First-principles data

Q: What does PBEsol give for α-trilithium nitride (+1.2% biaxial strain in the (0001) plane)?
A: The electron effective mass m* is 0.31 m0.

Task: estimate the HSE06 result for CrHfF₆ (#139) (spins alternating (110) planes).
Answer: net magnetization 0.00 μ_B/atom

Task: estimate the LDA result for Sr₃Ga (#123).
Answer: N(E) within ~0.2 eV of EF 0.880 states/eV per atom, Voigt–Reuss–Hill shear modulus 12.57 GPa, isotropic Young's modulus in the Voigt–Reuss–Hill (VRH) scheme 32.16 GPa, elastic stiffness c11 44.53 GPa, elastic stiffness c12 13.25 GPa and elastic stiffness c13 19.57 GPa

Task: estimate the LDA result for Au₆ZnGa (#65).
Answer: calculated E_gap 0.00 eV

Q: What does HISS give for Ag₂CdGeTe₃Se (#8)?
A: The calculated minimum vertical band gap is 0.926 eV and the hole effective mass mh* harmonically averaged over directions is 0.233 m0.

Q: What does r2SCAN give for PbHg₂STe₂ (#156)?
A: The elastic stiffness c44 is 12.65 GPa, the νH is 0.327, the aggregate compressional wave velocity VP is 2.436 km/s, the vt (polycrystal) is 1.235 km/s and the Debye characteristic temperature from elastic data is 127.5 K.

Q: What does HSE06 give for AgCuZnSiS₄ (#82)?
A: The calculated E_gap is 2.42 eV.

Task: estimate the r2SCAN+D3(BJ) result for InGa5Te3Se3 (Cm) (at 1 GPa).
Answer: length of lattice vector a 16.73 angstrom, length of lattice vector b 3.946 angstrom, unit cell dimension c 10.18 angstrom, mass density 5.479 g/cm³, ⟨dNN⟩ 2.503 angstrom and shortest Te–neighbor distance in the first coordination shell 2.625 angstrom

Q: What does PBEsol give for Mn₃Co₄Ga (#123)?
A: The net magnetization is 1.50 μ_B/atom.

Task: estimate the PBEsol result for Ag2Cu4Ir (Imm2).
Answer: cell volume per atom 13.4 Å3/atom

Q: What does PET-MAD-S 1.6 (machine-learned potential) give for LaAuZn₂Si (#44) (-2.4% uniaxial strain along [100])?
A: The cell volume per atom is 18.9 Å3/atom.

Q: What does HSE06 give for W2Au (C2/m)?
A: The E_form is 0.43 eV atom⁻¹.

Task: estimate the r2SCAN result for Ag₂VPO₆ (#12) (+2% biaxial strain in the (100) plane, other dimensions held).
Answer: E_strained − E_unstrained 6.246 meV/atom and average in-plane stress (tensile positive) 4.455 GPa

Q: What does PET-OMat-S (machine-learned potential) give for KNa₄Br₅ (#71)?
A: The Voigt–Reuss–Hill shear modulus is 9.93 GPa, the isotropic Young's modulus in the Voigt–Reuss–Hill (VRH) scheme is 24.97 GPa, the νH is 0.258, the aggregate compressional wave velocity VP is 3.199 km/s, the vt (polycrystal) is 1.828 km/s and the Debye characteristic temperature from elastic data is 195.4 K.

Task: estimate the r2SCAN-L result for H₂ZnF₄ (#12) (remark: doubtful: it includes the strain energy of another functional's geometry).
Answer: E_form -1.87 eV atom⁻¹

Q: What does r2SCAN+D3(BJ) give for Sn₃Si₂GeN₈ (#8) (at 10 GPa)?
A: The calculated minimum vertical band gap is 1.906 eV.

Q: What does r2SCAN give for Sc8AsP3Te4 (R-3m)?
A: The N(E) within ~0.4 eV of EF is 0.428 states/eV per atom.

Q: What does PET-OMat-S (machine-learned potential) give for Zn₂Sr (#227)?
A: The cell volume per atom is 23.2 Å3/atom.
Measurements on Zn2Sr (Imma) find a volume of 24.28 Å³/atom (diffraction).

Task: estimate the HSE12 result for CdAlAsTe (R3m) (on the lattice of CdAlSbTe).
Answer: calculated E_gap 0.86 eV

Task: estimate the PET-MAD-S 1.6 (machine-learned potential) result for Na₂ScAsSe₂S₂ (#10).
Answer: Voigt–Reuss–Hill shear modulus 32.35 GPa, isotropic Young's modulus in the Voigt–Reuss–Hill (VRH) scheme 79.46 GPa, νH 0.228, aggregate compressional wave velocity VP 4.988 km/s, vt (polycrystal) 2.960 km/s and Debye characteristic temperature from elastic data 349.3 K

Q: What does PBEsol give for Ta₆FeSb₂ (#189)?
A: The lowest optical phonon frequency at Γ (imaginary shown as negative) is 42.62 1/cm.

Q: What does HSE06 give for Mg₄Zn₄S₇Se (#156) (-3% biaxial strain in the (10-10) plane)?
A: The calculated E_gap is 3.10 eV.

Q: What does r2SCAN give for ZrNb₂Si₂C₅ (#156) (P3m1 order with 20% unlike pairs)?
A: The length of lattice vector a is 3.289 angstrom, the unit cell dimension c is 13.93 angstrom, the mass density is 5.004 g/cm³ and the ⟨dNN⟩ is 1.996 angstrom.

Task: estimate the PBEsol result for Co₇Al (#225).
Answer: N(E) within ~0.2 eV of EF 1.334 states/eV per atom, electron spin polarization in an energy window around EF -63.09 % and maximum spin magnetic moment on a single atom 1.498 μB

Q: What does BEEF-vdW give for Pb₄SO₇ (#146) (remark: doubtful: it includes the strain energy of another functional's geometry)?
A: The E_form is -0.62 eV atom⁻¹.
When Pb4SO7 (phase not stated) is measured, the formation enthalpy is -388.8 kcal/mol, or -1.405 eV/atom (298 K).

Q: What does TM give for 8H-SiC (P63mc) (+5.4% shear strain between [11-20] and [1-100])?
A: The energy at which optical absorption first reaches 10 per micrometre is 4.502 eV, the R(589 nm) is 22.65 %, the index of refraction at 589 nm is 2.816, the extinction coefficient at 589 nm is 0.000, the index of refraction at 193 nm is 3.873 and the extinction coefficient at 193 nm is 1.974.
As measured, unstrained SiC (wurtzite, P63mc) has a refractive index of 2.654.

Q: What does HSE06 give for massicot (lead monoxide) (at 3 GPa)?
A: The calculated minimum vertical band gap is 2.949 eV.
When PbO (P4/nmm) at ambient pressure is measured, the smallest direct gap is 2.84 eV (300 K, optical absorption).

Q: What does MACE-MPA-0 (machine-learned potential) give for Fe₃InSn₂ (#191)?
A: The cell volume per atom is 18.1 Å3/atom.

Task: estimate the PET-OMat-S (machine-learned potential) result for PbSn₄Se₅ (#87).
Answer: lowest optical phonon frequency at Γ (imaginary shown as negative) -39.11 1/cm

Task: estimate the PBEsol result for Cr4Mg2CAs (P-3m1) (remark: without LO-TO splitting).
Answer: ω_max(Γ) 730 1/cm

Q: What does MS-B86bl give for LaIrBiO6 (P-31c)?
A: The net magnetization is 0.11 μ_B/atom.

Task: estimate the PBEsol result for Zr₄NO (#109) (-3% uniaxial strain along [001], other dimensions held) (remark: doubtful: the average over energy may be far from the value at the Fermi level itself, and can even change the other way).
Answer: N(E) within ~0.4 eV of EF 0.492 states/eV per atom